TASK gives CaCu2SiS4 (space group No. 121) a theoretical direct band gap of 2.846 eV.

mBEEF predicts that Sn2BO3Br (space group P321) (on the lattice of Pb2BO3Br) has a theoretical direct band gap of 3.273 eV.

optB86b-vdW predicts that rock-salt HfN (space group Fm-3m) (+5.4% shear strain between [110] and [001]) has an average DOS within approximately ±0.2 eV of the Fermi level of 0.293 states/eV per atom, a Fermi-surface average of v_F of 10.84 10⁵ m/s, a polarization-averaged intraband plasma energy of 9.077 eV, a bulk resistivity × MFP, directional mean of 6.816 10⁻¹⁶ Ω m² and a σ_shear of 6.114 GPa. As measured, HfN (Fm-3m) has a plasma energy of 8.09 eV (film, 295 K, Drude-Lorentz fit to published optical spectra).

evGW0@r2SCAN gives ordered Ge0.5Si2.5N4 (space group No. 216) (under an applied pressure of 2 GPa) a theoretical bandgap of 5.18 eV.